First-principles data

## InYAlN3 (Cm, No. 8)
GGA-PBE results
calculated direct band gap: 1.260 eV

## Cu2GaAlTe4 (I-4, No. 82), +0.5% biaxial strain in the (001) plane
PET-OMat-S (machine-learned potential) results
mean atomic volume: 28.2 Å³/atom

## KGaSe2 (I-42d, No. 122), +1.6% biaxial strain in the (001) plane
GGA-PBEsol results
calculated E_gap: 1.58 eV

## Pb2CdI6 (P3m1, No. 156)
r²SCAN results
remark: doubtful: it includes the strain energy of another functional's geometry
formation energy per atom: -0.90 eV per atom

## TaNiSi4 (R-3m, No. 166)
GGA-PBE results
formation energy per atom: -0.20 eV per atom

## ordered In0.5Ga0.5N (P3m1, No. 156), at 6 GPa
PET-MAD-S 1.6 (machine-learned potential) results
mean atomic volume: 13.0 Å³/atom

## LaFeO3 (R-3c), started as R3c
GGA-PBEsol results
density of states N(E) averaged over approximately EF ± 0.2 eV: 0.492 states/eV per atom
spin polarization near EF: -64.24 %
largest on-site spin moment: 2.534 μ_B
structural energy difference relative to the R-3c form: 0.02 meV per atom
experiment: LaFeO3 (orthorhombic perovskite, Pnma): ordered moment = 4.6 μB (for Fe)

## Zr2Ti2CN3 (R-3m)
TPSS results
density of states N(E) averaged over approximately EF ± 0.2 eV: 0.338 states/eV per atom

## Nb2CoAlS2 (Pm)
GGA-PBEsol results
mean atomic volume: 14.8 Å³/atom

## Sc2TaVO8 (I-4)
GGA-PBEsol results
electron effective mass: 3.26 m_0

## ScYN2 (I41/amd, No. 141), on the lattice of ScInN2
GGA-PBEsol results
density of states N(E) averaged over approximately EF ± 0.2 eV: 0.022 states/eV per atom

## Ta4AlTe4Se4 (F-43m, No. 216)
r²SCAN results
formation energy per atom: -0.71 eV per atom

## Ba2PTaO6 (P4/mmm, No. 123)
r²SCAN results
calculated density: 7.093 g cm⁻³
avg. NN distance rNN: 2.158 Å
cell length a: 4.039 Å
mean bond length between the P site and its 6 nearest neighbours: 2.083 Å

## ordered NiP0.5As0.5 (C2/m, No. 12), at 2 GPa
GGA-PBE results
density of states at the Fermi level: 0.430 states/eV per atom

## FeCo3 (Pm-3m, No. 221)
LDA results
density of states N(E) averaged over approximately EF ± 0.2 eV: 1.263 states/eV per atom
average band velocity magnitude at EF: 2.695 10⁵ m/s
spin polarization near EF: -34.98 %
largest on-site spin moment: 2.347 μ_B

## TaNbN (P4/nmm, No. 129)
GGA-PBEsol results
lowest ω_opt(Γ) (< 0 if imaginary): 98.59 cm^-1

## Sn2Ge3SiN8 (Cm, No. 8), +0.5% biaxial strain in the (001) plane
GGA-PBEsol results
elastic strain energy: 0.819 meV per atom
half-trace of the in-plane stress tensor (compression negative): 2.446 GPa

## ZnO, -1.2% uniaxial strain along [0001]
LDA results
lowest ω_opt(Γ) (< 0 if imaginary): 91.14 cm^-1

## EuHgCl4 (I41/a)
PBE+U results
mean atomic volume: 28.6 Å³/atom

## GeHf2O6 (C222, No. 21), +1.5% biaxial strain in the (100) plane
GGA-PBE results
remark: without LO-TO splitting
highest phonon wavenumber at q = 0 (without LO–TO splitting): 946 cm^-1

## NiSi (Pmmn, No. 59), +3.6% biaxial strain in the (010) plane
GGA-PBEsol results
lowest ω_opt(Γ) (< 0 if imaginary): 180.4 cm^-1

## Bi6TeSe5 (P3m1, No. 156), +1% biaxial strain in the (0001) plane
PET-OMat-S+D3(BJ) (machine-learned potential) results
elastic strain energy: 0.761 meV per atom
half-trace of the in-plane stress tensor (compression negative): 0.414 GPa

## CaGa2Se4 (I-4, No. 82)
HSE06@PBE results
calculated E_gap: 3.15 eV

## MoTeO6 (Pmn21), -1% biaxial strain in the (010) plane
rev-vdW-DF2 results
mean atomic volume: 12.1 Å³/atom